Computed values

We ran rev-vdW-DF2 on a freestanding sheet of bismuth sulfobromide and found that its calculated smallest valence-to-conduction band gap at the same k-point is 1.874 eV. We ran HSE06 on RbCdClI2 [P4/mmm] (at 4 GPa) and found that its calculated smallest valence-to-conduction band gap at the same k-point is 1.976 eV. We ran RPBE on Y2ScGaN4 [R3m] (cell parameters taken from Y2ScInN4) and found that its calculated smallest valence-to-conduction band gap at the same k-point is 1.512 eV. We ran PBEsol on MgCdS2 [R3m] and found that its calculated smallest valence-to-conduction band gap at the same k-point is 1.830 eV. When rock-salt rubidium bromide ((110) biaxial strain, ε = -1.5%) is calculated with GW (G0W0 from PBE), the calculated smallest valence-to-conduction band gap at the same k-point is 6.635 eV. In the lab, unstrained RbBr (rocksalt, Fm-3m) shows a band gap of 7.4 eV. When SnGeSi2O8 [Pm] (+2.4% axial strain along [001] at fixed cross-section) is calculated with r2SCAN, the calculated smallest valence-to-conduction band gap at the same k-point is 2.869 eV. When In2AlGaO6 [R3] ((0001)-plane biaxial strain: -3%, cell clamped out of plane) is calculated with revPBE, the calculated smallest valence-to-conduction band gap at the same k-point is 2.468 eV. We ran PBE on MgCd2ZnTe4 [I-4] ((001) biaxial strain, ε = +0.5%) and found that its calculated smallest valence-to-conduction band gap at the same k-point is 1.060 eV. We ran HSE06@PBE on WMoSe2Te2 [P-6m2] (remark: doubtful: the step to a band edge, which was taken from another method's bands, may not hold here) and found that its calculated smallest valence-to-conduction band gap at the same k-point is 1.314 eV. We ran HSE06 on Na2CuP [Cmcm] (+2.4% uniaxial strain along [100]) and found that its calculated smallest valence-to-conduction band gap at the same k-point is 1.465 eV. We ran HSE06@PBE on CaAl2HfO6 [R32] (at 5 GPa) and found that its calculated smallest valence-to-conduction band gap at the same k-point is 5.914 eV. When alpha-cristobalite silica [P4_12_12] is calculated with WC, the calculated smallest valence-to-conduction band gap at the same k-point is 5.742 eV. Experimentally, SiO2 (P42/mnm) has an optical gap of 8.75 eV (single crystal, 290 K, optical absorption threshold). We ran r²SCAN+rVV10 on In9Ga3Se6TeS5 [P31m] and found that its calculated smallest valence-to-conduction band gap at the same k-point is 0.966 eV. We ran vdW-DF-C09 on Mg3Zn2CdO6 [Pm] (-2.4% [010] uniaxial strain) and found that its calculated smallest valence-to-conduction band gap at the same k-point is 1.174 eV. When a sheet of Ge2Sb2S5 is calculated with r2SCAN, the calculated smallest valence-to-conduction band gap at the same k-point is 0.815 eV. When Ge8S3Se4Te [Pm] is calculated with LDA, the calculated smallest valence-to-conduction band gap at the same k-point is 0.657 eV. When Sc3AlO6 [Cm] is calculated with PBEsol, the calculated smallest valence-to-conduction band gap at the same k-point is 3.749 eV. We ran SCAN on CuPt-ordered Ga2PAs [R3m] ((0001) biaxial strain, ε = -1%) and found that its calculated smallest valence-to-conduction band gap at the same k-point is 1.433 eV. In the lab, GaP0.5As0.5 (alloy, F-43m) shows a smallest direct gap of 2.04 eV (polycrystal, 1e+17 carriers per cm³, 300 K, electroreflectance). We ran HSE06@PBE on Zr3SnO8 [R-3] and found that its calculated smallest valence-to-conduction band gap at the same k-point is 5.471 eV. When SiGe [P3m1] (+0.75% [0001] uniaxial strain) is calculated with SCAN, the calculated smallest valence-to-conduction band gap at the same k-point is 0.739 eV. We ran GW (G0W0 from PBE) on strontium oxide [P6_3/mmc] and found that its calculated smallest valence-to-conduction band gap at the same k-point is 4.535 eV. In the lab, SrO (phase not stated) shows a smallest direct gap of 5.79 eV (2 K, at X). We ran HSE06@PBE on SnGe2SiO8 [C2/m] ((001) biaxial strain, ε = -1%) and found that its calculated smallest valence-to-conduction band gap at the same k-point is 4.019 eV. When KLaTi2O6 [I-42m] (cell parameters taken from KLaZr2O6) is calculated with PBEsol, the calculated smallest valence-to-conduction band gap at the same k-point is 1.667 eV. When hafnium titanate [P-4m2] (at 20 GPa) is calculated with GW (G0W0 from PBE), the calculated smallest valence-to-conduction band gap at the same k-point is 4.117 eV.